WC predicts that ZnBeS2 (space group P3m1, No. 156) (+2% uniaxial strain along [0001]) has a theoretical band gap of 2.85 eV.
DFT-PBEsol predicts that CrV (space group Pm-3m, No. 221) has a theoretical band gap of 0.00 eV.
vdW-DF-cx gives RuSe2 (space group Pa-3) (remark: doubtful: the gap is so narrow that the bands may be crossed or inverted) a theoretical band gap of 0.09 eV. As measured, it has an optical gap of 1.0 eV (300 K, direct).
DFT-PBEsol predicts that face-centered cubic Pd (at 20 GPa) has a theoretical band gap of 0.00 eV. In the lab, Pd (Fm-3m) at ambient pressure shows a band gap of 0 eV (a metal, no gap).
DFT (LDA) predicts that B4 MgSe has a theoretical band gap of 2.41 eV. Measurements on MgSe (zinc blende, F-43m) find a band gap of 4.05 eV (300 K).
DFT-r2SCAN predicts that HfSiC2 (space group P-4m2) (+2% biaxial strain in the (001) plane, other dimensions held) (remark: doubtful: the gap is so narrow that the bands may be crossed or inverted) has a theoretical band gap of 0.14 eV.
HSE06@PBE predicts that GaBNP (space group P3m1) (+3.6% biaxial strain in the (0001) plane) has a theoretical band gap of 1.09 eV.
r2SCAN+SOC predicts that Al2RuTi (space group F-43m, No. 216) has a theoretical band gap of 0.61 eV.
GW (G0W0@PBE) gives rock-salt AgBr (space group Fm-3m, No. 225) (at 4 GPa) a theoretical band gap of 1.72 eV. When AgBr (Fm-3m) at ambient pressure is measured, the band gap is 2.6 eV.
DFT-PBEsol gives ZrCo2Si2 (space group Fmmm, No. 69) a theoretical band gap of 0.00 eV.
DFT-PBEsol gives PtRhCu2 (space group I4/mmm, No. 139) (on the lattice of Ru2RhPt) a theoretical band gap of 0.00 eV.
HSE06@PBE predicts that NaCl-type BaSe (-1% uniaxial strain along [110]) has a theoretical band gap of 2.68 eV. In experiments on unstrained BaSe (Fm-3m), the band gap is 3.58 eV.
DFT-PBEsol predicts that Ag7Li (space group Fm-3m, No. 225) has a theoretical band gap of 0.00 eV.
DFT-PBE gives CuAu-ordered Ga2PAs (space group P-4m2) (+2.25% biaxial strain in the (001) plane) a theoretical band gap of 0.81 eV. In the lab, unstrained GaP0.5As0.5 (alloy, F-43m) shows a band gap of 2.05 eV.
rSCAN gives Ca2SeS (space group P4/mmm) a theoretical band gap of 2.56 eV.
GW (G0W0@PBE) gives Ca3NSb (space group Pm-3m, No. 221) (+1.6% uniaxial strain along [001]) a theoretical band gap of 1.11 eV.